Simulation summary

Q: What does r2SCAN+D3(BJ) give for TeAsCl [P63mc] (-1.2% uniaxial strain along [1-100])?
A: The cell volume per atom is 27 Å³/atom.

Q: What does HSE06 give for In2AlGaSe6 [No. 1]?
A: The average distance from Ga to its 4 nearest neighbors is 2.431 Å.

Task: estimate the HSE06 result for MgCuGaSe3 [Cm].
Answer: calculated smallest direct gap 1.363 eV

Q: What does HSE06 give for Ag3PS4 [No. 215] (ε_biax = +0.5% in the (111) plane)?
A: The lowest optical phonon frequency at Γ (imaginary shown as negative) is 14.79 cm⁻¹.

Task: estimate the rVV10 result for WHfS4 [P-6m2].
Answer: calculated electronic band gap 0.0 eV

Task: estimate the HSE06 result for MgZnRb2F6 [No. 225].
Answer: calculated electronic band gap 8.0 eV

Task: estimate the r²SCAN result for PtPd2Ga [No. 69].
Answer: cell volume per atom 15 Å³/atom

Q: What does SOGGA11 give for half-Heusler ErPtBi?
A: The magnetization M is 0.9 μB/atom.

Q: What does PBEsol give for Ti3MoAl4 [No. 5]?
A: The cell volume per atom is 16 Å³/atom.

Q: What does PET-OMat-S (machine-learned potential) give for TiNbGaC [No. 187]?
A: The formation energy per atom is -0.7 eV per atom.

Q: What does AM05 give for Ca2MgAu [No. 65]?
A: The D(E) averaged from about 0.4 eV below to about 0.4 eV above EF is 0.712 states/eV per atom.

Task: estimate the PBEsol result for Y2AuCu [No. 38].
Answer: cell volume per atom 22 Å³/atom

Q: What does rVV10 give for Cu3Ge [No. 221]?
A: The D(E) averaged from about 0.2 eV below to about 0.2 eV above EF is 0.323 states/eV per atom and the average band velocity magnitude at EF is 9.691 10⁵ m/s.

Q: What does PBEsol give for Ru3InSiGe [No. 139]?
A: The volumetric mass density is 10.25 g/cm3, the mean distance to the closest neighbouring atom is 2.563 Å, the a is 4.213 Å, the length of lattice vector c is 18.94 Å and the average distance from the In site to its 14 nearest neighbors is 2.922 Å.

Q: What does PBEsol give for MgHgZn2Te4 [No. 160]?
A: The calculated electronic band gap is 0.4 eV.

Task: estimate the PBEsol result for CuAlW2O8 [No. 15].
Answer: polycrystalline transverse sound velocity 3.064 km/s and Debye temperature from elastic constants 468.5 K

Q: What does AM05 give for CaZnCu [No. 129] (remark: doubtful: it includes the strain energy of another functional's geometry)?
A: The formation energy per atom is -0.1 eV per atom.

Task: estimate the vdW-DF2 result for Nb3IrPd2 [No. 123].
Answer: D(E) averaged from about 0.2 eV below to about 0.2 eV above EF 0.915 states/eV per atom

Q: What does r²SCAN give for Ba3Lu2O7 [No. 139] (ε_biax = +1% in the (110) plane)?
A: The lowest optical phonon frequency at Γ (imaginary shown as negative) is 54.08 cm⁻¹.

Q: What does vdW-DF-cx give for NbMo4Pt2Al [No. 115] (remark: doubtful: it includes the strain energy of another functional's geometry)?
A: The formation energy per atom is -0.2 eV per atom.

Q: What does r²SCAN give for InGa4AlN6 [No. 156]?
A: The cell volume per atom is 12 Å³/atom.

Q: What does PBEsol give for PbB2HfS6 [No. 148]?
A: The Debye temperature from elastic constants is 264.0 K.

Q: What does MACE-MPA-0 (machine-learned potential) give for Sc6NiPd2Zn3 [No. 65]?
A: The incompressibility is 77 GPa.

Task: estimate the LDA result for Zn2Cu [No. 129] (ε_biax = -3.6% in the (001) plane).
Answer: D(E) averaged from about 0.2 eV below to about 0.2 eV above EF 0.216 states/eV per atom

Task: estimate the HSE06 result for hexagonal Co3N (-2.25% biaxial strain in (11-20), no Poisson relaxation).
Answer: largest atomic spin magnetic moment 1.405 μB

Task: estimate the DD-RSH-CAM result for Li7TaO6 [No. 146] (-2.25% biaxial strain in (11-20), no Poisson relaxation).
Answer: calculated smallest direct gap 8.377 eV

Task: estimate the PBEsol result for zircon-type ScVO4 [I41/amd].
Answer: lowest optical phonon frequency at Γ (imaginary shown as negative) 100.0 cm⁻¹, lattice thermal conductivity (κxx + κyy + κzz)/3 at 300 K 3.687 W/m-K, κL (⊥ c, 300 K) 3.765 W/m-K, κL,c(300 K) 3.530 W/m-K and average κL at 300 K (isotopically pure) 3.689 W/m-K

In experiments on unstrained TiO2 (anatase, I41/amd), the smallest direct gap is 3.98 eV (experiment quoted from earlier work).
Q: What does rev-vdW-DF2 give for TiO2-II [No. 60] (under uniaxial strain of +2.4% in the [010] direction)?
A: The calculated smallest direct gap is 2.620 eV.

Task: estimate the PBEsol result for Cs2K2BeBi2 [No. 160].
Answer: vL (polycrystal) 2.073 km/s, polycrystalline transverse sound velocity 1.057 km/s and Debye temperature from elastic constants 98.17 K

Task: estimate the PBEsol result for BaTa2O6 [No. 123] (remark: without LO-TO splitting).
Answer: top zone-centre optical mode 884 cm⁻¹

Task: estimate the r²SCAN result for Rh7Ga [No. 225].
Answer: lowest optical phonon frequency at Γ (imaginary shown as negative) 110.7 cm⁻¹

Task: estimate the PBEsol result for ordered Mg0.5Hg0.5S [No. 115].
Answer: cell volume per atom 24 Å³/atom